Nb3Se12I (P4/mnc): calculated and measured properties

Lattice constant c. Calculations give 19.03 Å with DFT-PBEsol. In the lab it is 19.132 Å (experimental cell quoted from earlier structure determination).

Lattice constant a. Calculations give 9.402 Å with DFT-PBEsol. Experiment gives 9.489 Å (experimental cell quoted from earlier structure determination) and 9.489 Å (tetragonal).

Volume. Calculations give 26.29 Å³/atom with DFT-PBEsol, 28.52 Å³/atom with DFT-r2SCAN, 29.46 Å³/atom with PET-OMat-S (machine-learned potential) and 28.52 Å³/atom with HISS. In the lab it is 26.91 Å³/atom (diffraction).